Calculated properties

cubic Laves phase LaAl2 (Fd-3m) / MACE-MPA-0 (machine-learned potential) / formation energy -0.5 eV per atom; vs lab value: formation enthalpy = -150.7 kJ/mol
LiPdGa$_2$ (Fm$\bar{3}$m) / DFT-PBEsol / formation energy -0.6 eV per atom
CuInTe2, sheet / PBEsol+D3(BJ) / formation energy 0.2 eV per atom
ZrPd$_4$Te$_5$Se$_5$ (P3m1) / DFT (LDA) (remark: doubtful: it includes the strain energy of another functional's geometry) / formation energy -0.4 eV per atom
orthorhombic perovskite CaMnO$_3$ / PW91 (remark: not the ground state; doubtful: it includes the strain energy of another functional's geometry) / formation energy -2.5 eV per atom; vs lab value: formation enthalpy = -1238 kJ/mol (powder)
MgZrCSe (P3m1) / vdW-DF / formation energy -0.4 eV per atom
HfTiGe$_2$Si$_2$ (F222) / PET-OMAD-S (machine-learned potential) / formation energy -0.5 eV per atom
Pb$_3$Sn$_2$Se$_2$Te$_3$ (I4mm) / DFT-PBE / formation energy -0.4 eV per atom
Re2Se3Te (P3m1) / DFT-PBE (remark: doubtful: it includes the strain energy of another functional's geometry) / formation energy 0.1 eV per atom
MgCd$_2$ZnO$_4$ (Pm) / PBE+D4 (remark: doubtful: it includes the strain energy of another functional's geometry) / formation energy -1.6 eV per atom
Cu$_2$PF (P$\bar{4}$m2) / SevenNet-0 (machine-learned potential) / formation energy -0.5 eV per atom
CaZrAs$_2$ (R$\bar{3}$m) / DFT (LDA) / formation energy -1.3 eV per atom